Simulation summary

Compound	Symmetry	System	Theory	Result	expt.
potassium sulphide	Pnma, No. 62	-	mBJ	electron effective mass m* 0.46 m_e	-
GeHf<sub>2</sub>N<sub>4</sub>	I-42d, No. 122	-	PBE0@PBE	theoretical bandgap 3.5 eV	-
zirconium tungsten aluminum nitride (Zr<sub>2</sub>WAlN<sub>4</sub>)	Cm, No. 8	-	PET-OMAD-S (machine-learned potential)	E<sub>form</sub> -1.1 eV atom⁻¹	-
molybdenum ruthenium cobalt silicide (Mo<sub>3</sub>RuCo<sub>2</sub>Si<sub>3</sub>)	P3m1, No. 156	-	WC	average DOS within approximately ±0.2 eV of the Fermi level 0.635 states/eV per atom	-
WO3	Cmcm	+0.8% biaxial strain in the (010) plane	PBE	atomic volume 14 Å^3/atom	unstrained WO3 (P21/c): volume 13.22 Å³/atom (diffraction)
tungsten disulfide	P6<sub>3</sub>/mmc, No. 194	-3% biaxial strain in the (0001) plane, other dimensions held	PBE+D3(BJ)	ΔE vs. the undeformed cell 32.57 meV atom⁻¹; mean biaxial stress (tension positive) -10.46 GPa	-
Mo2SSeTe2	P3m1	under biaxial strain of +1.5% in the (0001) plane	PBE+D3(BJ)	ε<sub>zz</sub> (z normal to the (0001) plane) -0.612 %	-
Mn3AlGe	Pm-3m	at 10 GPa	LDA	magnetization M 1.2 μB per atom	-